DFT results

Ru2PtAg (P3m1), at 4 GPa
functional: PET-MAD-S 1.6 (machine-learned potential)
volume: 14.6 Å³/atom

gallium aluminum arsenide (Ga3AlAs4) (No. 121), +2% uniaxial strain along [100]
functional: MACE-MPA-0 (machine-learned potential)
volume: 23.7 Å³/atom

copper cadmium arsenide (CuCd4As3) (No. 187)
functional: revPBE
volume: 23.8 Å³/atom

tantalum titanium silicide (TaTi2Si6) (No. 21)
functional: DFT (PBEsol)
volume: 14.0 Å³/atom

Bi2SeTe (No. 156)
functional: PET-OMAD-S+D3(BJ) (machine-learned potential)
volume: 29.4 Å³/atom

indium fluoride (InF3) (No. 167)
functional: DFT (PBEsol)
volume: 15.0 Å³/atom
measured: volume 15.19 Å³/atom (diffraction)

indium gallium arsenide (InGaAs2) (No. 156), at 4 GPa
functional: vdW-DF-C09
volume: 24.5 Å³/atom

monoclinic O3RbTa (No. 12), +1.2% uniaxial strain along [010]
functional: DFT (PBEsol)
volume: 16.6 Å³/atom
measured: unstrained O3RbTa (C2/m): volume 16.53 Å³/atom (diffraction)

GdRhPdSi2 (P4/nmm)
functional: PBE+U
volume: 17.2 Å³/atom

Ge5Si3 (No. 156)
functional: PET-OMat-S (machine-learned potential)
volume: 22.4 Å³/atom

SiSn (No. 44), +1.2% biaxial strain in the (001) plane
functional: DFT (PBE)
volume: 28.2 Å³/atom

spinel MgO4Rh2, -2% uniaxial strain along [001]
functional: DFT (PBEsol)
volume: 11.0 Å³/atom
measured: unstrained MgO4Rh2 (Fd-3m): volume 11.08 Å³/atom (diffraction)

GeIrPtSi (No. 31)
functional: CHGNet 0.3.0 (machine-learned potential)
volume: 15.7 Å³/atom

SSn2Te (No. 8)
functional: DFT (PBEsol)
volume: 27.1 Å³/atom

sodium lanthanum vanadium oxide (Na2La2V3O10) (No. 139)
functional: PBE+U
volume: 12.5 Å³/atom

rock-salt CdO, at 6 GPa
functional: PET-OMat-S (machine-learned potential)
volume: 13.1 Å³/atom
measured: CdO (Fm-3m) at ambient pressure: volume 12.94 Å³/atom (diffraction)

MgZn (Pm-3m), at 5 GPa
functional: DFT (r2SCAN)
volume: 16.0 Å³/atom

barium titanium ruthenium oxide (Ba2TiRuO6) (No. 38)
functional: PBEsol+U
remark: doubtful
volume: 12.6 Å³/atom

RuCo intermetallic (No. 65)
functional: DFT (PBE)
volume: 12.9 Å³/atom

rutile O2Ti (No. 136), +1.5% biaxial strain in the (100) plane
functional: DFT (PBE)
volume: 10.8 Å³/atom
measured: unstrained O2Ti (P42/mnm): volume 10.41 Å³/atom (diffraction)

titanium zirconium molybdenum silicide (Ti2ZrMoSi4) (No. 6), +3.6% uniaxial strain along [100]
functional: DFT (PBE)
volume: 15.7 Å³/atom

ClNPb2 (No. 166), at 3 GPa
functional: DFT (r2SCAN)
volume: 21.3 Å³/atom

In4Te2SeS (P3m1)
functional: MACE-MPA-0+D3(BJ) (machine-learned potential)
volume: 31.5 Å³/atom

GdRu4Ga8 intermetallic (No. 139), +1.5% biaxial strain in the (001) plane
functional: DFT (PBEsol)
volume: 15.7 Å³/atom